With DFT (r2SCAN), we obtain for Li7Al in P-1 a V/N of 18.6 Å3/atom.
Calculations on Ba3NiO4 in #167 (+0.5% equibiaxial strain in (0001)) with hybrid DFT (HSE06) yield a largest atomic spin magnetic moment of 1.478 Bohr magnetons.
Calculations on Na2InScSe4 in #82 (fixed Na2InGaSe4 cell) with N12-SX yield a calculated direct band gap of 3.585 eV.
With DFT-PBEsol, we obtain for Ga4AlAsP4 in #44 (remark: doubtful) a m_e* of 0.32 m0.
Calculations on CdGa3 in #65 (-2% uniaxial deformation along [010]) with SevenNet-0 (machine-learned potential) yield a V/N of 20.4 Å3/atom.
With optB88-vdW, we obtain for Pb2SnSiSb4 in I-4 a V/N of 29.9 Å3/atom.
With DFT-PBEsol, we obtain for YbCoIn2 in #63 a formation energy of -0.26 eV per atom.
With hybrid DFT (HSE06), we obtain for Co2PdPtNi5 in #2 (P-1 atomic arrangement with 0% mixed pairs) a calculated bandgap energy of 0.00 eV.
Measurements on MnTiO3 (R-3) find a volume of 10.89 Å³/atom (diffraction). With PET-OMat-S (machine-learned potential), we obtain for perovskite manganese metatitanate (remark: not the ground state) a V/N of 10.6 Å3/atom.
With GLLB-SC, we obtain for AlGeTaO6 in #102 (+1% uniaxial deformation along [001]) a calculated bandgap energy of 4.41 eV.
Calculations on Li8In in #139 (fixed Li8Ag cell) with DFT (r2SCAN) yield a mean nearest-neighbour (NN) spacing of 2.881 angstrom and an average distance from the In site to its 12 nearest neighbors of 2.922 angstrom.
Calculations on BiGa2AlN4 in #40 with MACE-MPA-0 (machine-learned potential) yield a bulk modulus B of 145 GPa.
Calculations on C4H9NO2Se in #2 (+1% uniaxial deformation along [010]) with r²SCAN+D3(BJ)+SOC yield a calculated direct band gap of 4.377 eV.
With SOGGA, we obtain for VMoMnGe in #216 (remark: not the ground state) a minimum optical phonon frequency ω_min at the Γ point (imaginary modes negative) of 172.6 cm⁻¹.
Calculations on VNi2Al in #123 (-1% equibiaxial strain in (001)) with MS-PBEl yield a density of states N(E) averaged over approximately E_F ± 0.2 eV of 0.899 states/eV per atom, a mean Fermi speed of 3.182 10⁵ m/s, an E(ε) − E(0) of 0.894 meV/atom and an avg. in-plane stress (+ = tension) of -1.831 GPa.
With DFT-PBEsol, we obtain for Zr5Ti3Co2Ag6 in #107 (under 5 GPa) (remark: doubtful) a total magnetic moment per atom of 0.07 μB per atom.
Calculations on LaAu6Si2 in P4/mmm (+1.6% biaxial strain in the (001) plane) with DFT (r2SCAN) yield an ε_⊥ (normal to the (001) plane) of -2.315 %.
Calculations on PtCu6In in #187 (under 7.5 GPa) with MACE-MPA-0 (machine-learned potential) yield a V/N of 12.9 Å3/atom.
Calculations on Lu2Pt5Si2 in #123 with DFT-PBEsol yield a V/N of 16.4 Å3/atom.
Calculations on Pb3SnS4 in Cmmm with MACE-MPA-0 (machine-learned potential) yield a polycrystalline shear modulus in the Voigt-Reuss-Hill approximation of 24.23 GPa, a Hill-averaged Young's modulus of 62.76 GPa, a Poisson's ratio (Hill) of 0.295, a longitudinal wave velocity of the polycrystalline aggregate of 3.515 km/s, a S-wave velocity of the polycrystalline material of 1.895 km/s and a θ_D^el of 210.7 K.
With DFT-PBEsol, we obtain for CuAl2-type iron digermanide (+3% uniaxial deformation along [100]) (remark: doubtful: the average over energy may be far from the value at the Fermi level itself, and can even change the other way) a density of states N(E) averaged over approximately E_F ± 0.2 eV of 0.480 states/eV per atom.
Calculations on Hf8FeCoZn2 in #139 with PET-OMat-S (machine-learned potential) yield an elastic stiffness coefficient c44 of 57.86 GPa, a Poisson's ratio (Hill) of 0.312, a longitudinal wave velocity of the polycrystalline aggregate of 3.822 km/s, a S-wave velocity of the polycrystalline material of 1.996 km/s and a θ_D^el of 250.3 K.
With hybrid DFT (HSE06), we obtain for LiAl2NbO6 in #146 a V/N of 9.4 Å3/atom.
With DFT (r2SCAN), we obtain for copper aluminium disulphide in #8 a median of the energy distribution of optical transitions of 6.266 eV and an E − E(I-42d ordering) of 121.4 meV/atom.
In the lab, GeO2 (P42/mnm) shows a volume of 9.23 Å³/atom (diffraction). Calculations on GeO2 in Fm-3m with DFT-PBEsol yield a V/N of 9.1 Å3/atom.
Calculations on La2Nb2SiO9 in #12 with DFT (r2SCAN) (remark: doubtful: two programs disagree under PBEsol) yield a m_e* of 2.37 m0.
Calculations on C3H20Cl2N2O5Pt in #2 (under 1.5 GPa) with DD-r²SCANH yield a calculated direct band gap of 5.608 eV.
With PET-OMAD-S (machine-learned potential), we obtain for Li3Y3Pd2PtSi3 in #9 a bulk modulus B of 101 GPa.
With r²SCAN+D3(BJ), we obtain for Ti3VS3Se5 in #156 (+3% uniaxial deformation along [1-100]) a density of states N(E) averaged over approximately E_F ± 0.4 eV of 0.369 states/eV per atom, a spin polarization near the Fermi level of 12.43 % and a largest atomic spin magnetic moment of 1.212 Bohr magnetons.
With PBEsol+DMFT, we obtain for SrNiGa3 in I4mm a largest long-lived d-shell local moment in the paramagnetic state of 0.058 Bohr magnetons, a largest equal-time local magnetic moment of any d shell of 0.965 Bohr magnetons and a quasiparticle mass renormalisation of 1.104.
With r²SCAN+D3(BJ), we obtain for C6H3I3 in #19 (remark: doubtful) a directionally averaged hole effective mass (harmonic mean) of 1.625 m0.
With r²SCAN+SOC, we obtain for Ta8Si in I4/mmm a V/N of 17.5 Å3/atom.